When the Mg₃SSe₂(112̄0) surface (space group P3m1) (6.2 Å thick layer) is calculated with PBE0@PBE, the valence band maximum below the vacuum level is 6.98 eV.
When the (100) surface of LiBGeO4 (space group I-4) (11.4 Å film) is calculated with RPBE, the valence band maximum below the vacuum level is 6.98 eV.
When the ordered Ga₀.₅Al₀.₅As(112̄0) surface (space group P3m1) (8.0 Å thick layer) is calculated with LDA, the valence band maximum below the vacuum level is 5.46 eV.
As measured, the (111) surface of Cu2O (Pn-3m) has an ionisation energy of 5.78 eV ((111) face, 90 K, 6 eV laser photoemission). We ran PBEsol+U on the (111) face of cuprite (cuprous oxide) (9.8 Å thick layer) and found that its valence band maximum below the vacuum level is 5.31 eV.
When the CuPt-ordered In₀.₅Ga₀.₅P(112̄0) surface (space group R3m) (6.1 Å thick layer) is calculated with PBEsol, the valence band maximum below the vacuum level is 5.32 eV.
We ran PBEsol on a nanosheet of ordered Mo₀.₇₅W₀.₂₅Te₂ and found that its valence band maximum below the vacuum level is 4.88 eV.
We ran PBE on a thin (112̄0)-oriented layer of GaP (gallium phosphide) (ca. 8 Å thick, outermost phosphorus exchanged for antimony) and found that its valence band maximum below the vacuum level is 4.94 eV.
We ran PBEsol on the (100) surface of Na3VO4 (space group I-42m) (7.5 Å film) and found that its valence band maximum below the vacuum level is 5.52 eV.
We ran PBE on a sheet of PtS2 (space group P-3m1) (2 layers) and found that its valence band maximum below the vacuum level is 5.35 eV.
We ran PBE+D3(BJ) on the MgZn₂O₃(100) surface (space group C2/m) (8.9 Å thick layer) and found that its valence band maximum below the vacuum level is 4.62 eV.
In experiments on SnO2 (P42/mnm), the ionisation energy is 7.9 eV. We ran r2SCAN on the rutile tin dioxide(001) surface (space group P4₂/mnm) (6.4 Å thick layer) and found that its valence band maximum below the vacuum level is 7.28 eV.
When the (111) surface of Cs2HfCl6 (space group Fm-3m) (6.0 Å film) is calculated with optB88-vdW, the valence band maximum below the vacuum level is 7.06 eV.
We ran PBE+D3(BJ) on the ordered AlAs₀.₂Sb₀.₈(112̄0) surface (space group R3m) (8.6 Å thick layer) and found that its valence band maximum below the vacuum level is 4.77 eV.
We ran PBE+D3(BJ) on a nanosheet of 1T-hafnium disulfide (space group P3̄m1) (N = 2 layers) and found that its valence band maximum below the vacuum level is 6.31 eV.
Experiment gives MoO3 (Pnma) an ionisation energy of 9.5 eV. We ran HSEsol on a nanosheet of molybdenum trioxide-II (space group P2₁/m) (N = 2 layers) and found that its valence band maximum below the vacuum level is 9.62 eV.
We ran PBE0@PBE on the (001) face of AlTaO₄ (aluminum tantalate) (space group C2/m) (18.6 Å thick layer) and found that its valence band maximum below the vacuum level is 8.53 eV.
When the ScB₂N₃(100) surface (space group C2/m) (10.6 Å thick layer) is calculated with PBE, the valence band maximum below the vacuum level is 4.35 eV.
In experiments on MoTe2 (P63/mmc), the ionisation energy is 4.9 eV ((0001) face, photoemission). We ran rev-vdW-DF2 on a nanosheet of 2H-molybdenum ditelluride (space group P6₃/mmc) (N = 2 layers) and found that its valence band maximum below the vacuum level is 5.03 eV.
When the (100) surface of tetragonal WO3 (space group P4/ncc) (13.2 Å film) is calculated with PBE, the valence band maximum below the vacuum level is 8.60 eV.
We ran vdW-DF-cx on the ordered Mg₀.₈Zn₀.₂S(100) surface (space group C2/m) (10.6 Å thick layer) and found that its valence band maximum below the vacuum level is 4.81 eV.
As measured, AlAs (F-43m) has an ionisation energy of 6 eV. We ran r2SCAN on the zinc-blende aluminum arsenide(110) surface (12.2 Å thick layer) and found that its valence band maximum below the vacuum level is 5.63 eV.
We ran HSE06@PBE on the orthorhombic barium iodide(010) surface (space group Pnma) (10.9 Å thick layer) and found that its valence band maximum below the vacuum level is 7.32 eV.
We ran PW91 on the (110) surface of Ba2YNbO6 (space group Fm-3m) (11.9 Å film) and found that its valence band maximum below the vacuum level is 4.94 eV.
When a nanosheet of CdCl₂ (cadmium chloride) (space group R3̄m) (N = 3 layers) is calculated with LDA, the valence band maximum below the vacuum level is 8.10 eV.